Computed values

monoclinic Al5InSb4As2 (Cm, #8) by GGA-PBEsol → volume per atom 28 Å^3/atom
trigonal K2PtF6 (potassium hexafluoroplatinate(IV)) (P-3m1, #164) by r²SCAN (remark: doubtful) → harmonic average of the effective mass of holes over crystal directions 4.695 mₑ
Mg2VGaO5 (Cc) by PBE+U → ΔH_f -2.6 eV atom⁻¹
monoclinic HfTi3O8 (Cm, #8), -0.5% (100) biaxial strain by GGA-PBE (remark: doubtful) → electron effective mass 2.35 mₑ
CaO (calcium oxide), +2% (001) biaxial strain by HSE → computed minimum vertical band gap 5.724 eV; vs measured: unstrained CaO (NaCl type, Fm-3m): smallest direct gap 6.88 eV (single crystal, 2 K, direct gap at X point)
Ge5Si (Imm2), +0.75% biaxial strain in the (001) plane by r²SCAN (remark: doubtful) → electron effective mass 0.13 mₑ
orthorhombic SnSiO4 (Cmmm, #65) by DFT-LDA → volume per atom 10 Å^3/atom
monoclinic Hf2TiSnS8 (Cm, #8), +3% biaxial (100) strain at constant perpendicular cell length by PBE+D3(BJ) → computed E_g 0.3 eV
orthorhombic Be3ZnO4 (Amm2, #38), strained +1.2% in shear between [001] and [010] by GGA-PBEsol → harmonic average of the effective mass of holes over crystal directions 1.323 mₑ, elastic strain energy 0.197 meV per atom, shear stress σ_s 0.609 GPa
orthorhombic Ga3AlSb4 (Pmm2, #25), under uniaxial strain of -0.75% in the [010] direction by GGA-PBEsol → elastic strain energy 0.463 meV per atom, applied uniaxial stress (σ > 0 for tension) -0.630 GPa
trigonal Ga2AlAs3 (P3m1, #156) by GGA-PBEsol (remark: without LO-TO splitting) → highest Γ-point phonon frequency 363 cm⁻¹
ErPt5 (P6/mmm) by GGA-PBEsol → a 5.287 Å, cell length c 4.391 Å, density 17.85 g cm⁻³, average nearest-neighbor distance 2.722 Å, minimum distance from Er to its nearest neighbors 3.052 Å, maximum first-shell bond length around erbium 3.436 Å
tetragonal BaPbSn2O6 (P4/mmm, #123) by r²SCAN (remark: doubtful) → volume per atom 14 Å^3/atom
rutile tungsten dioxide by WC → volume per atom 11 Å^3/atom; vs measured: WO2 (P21/c): volume 11.09 Å³/atom (diffraction)
hexagonal HfNb3N4 (P-6m2, #187) by GGA-PBEsol → a 2.988 Å, cell length c 11.00 Å, density 10.02 g cm⁻³, average nearest-neighbor distance 2.195 Å, minimum distance from Hf to its nearest neighbors 2.232 Å, maximum first-shell bond length around hafnium 2.232 Å
β-tin nitride, -4.5% [0001] uniaxial strain, lateral dimensions fixed by CHGNet 0.3.0+D3(BJ) (machine-learned potential) → elastic strain energy 18.88 meV per atom, applied uniaxial stress (σ > 0 for tension) -8.456 GPa
hexagonal MoPb2 (P6222, #180) by PET-OMat-S (machine-learned potential) → G_VRH 33.85 GPa, aggregate Young's modulus Y (VRH) 90.48 GPa, elastic stiffness coefficient c11 118.0 GPa, elastic stiffness coefficient c12 58.42 GPa, elastic stiffness coefficient c13 83.48 GPa, elastic stiffness coefficient c33 179.2 GPa
SiO2 (P6222), -0.5% uniaxial strain along [0001] by GGA-PBE → volume per atom 14 Å^3/atom; vs measured: unstrained SiO2 (P6222): volume 13.23 Å³/atom (diffraction)
rhombohedral LiAlSe2 (lithium aluminum selenide) (R-3m, #166) by HSE06@PBE → computed minimum vertical band gap 2.937 eV; vs measured: LiAlSe2 (Pna21): band gap 3.6 eV (powder, optical band gap)
triclinic Hf3ZrO8 (P1, #1), strained +1.5% in shear between [010] and [001] by HSE06@PBE → computed E_g 5.8 eV
orthorhombic Zr2MoRu3Si3 (Amm2, #38), under uniaxial strain of +1% in the [100] direction by r²SCAN → maximum first-shell bond length around silicon 2.794 Å, average lateral strain -0.371 %
tetragonal Sb2S2Te (I4/mmm, #139), 3 GPa by RPBE (remark: doubtful) → average DOS within approximately ±0.2 eV of the Fermi level 0.119 states/eV per atom
hexagonal HfRuP, -1% (11-20) biaxial strain by GGA-PBEsol → average DOS within approximately ±0.2 eV of the Fermi level 0.581 states/eV per atom, elastic strain energy 3.736 meV per atom, average of the two in-plane principal stresses (tension taken as positive) -4.172 GPa
monoclinic ScInN2 (Cm, #8), -3.6% [100] uniaxial strain, lateral dimensions fixed by GGA-PBEsol → harmonic average of the effective mass of holes over crystal directions 0.900 mₑ, applied uniaxial stress (σ > 0 for tension) -14.15 GPa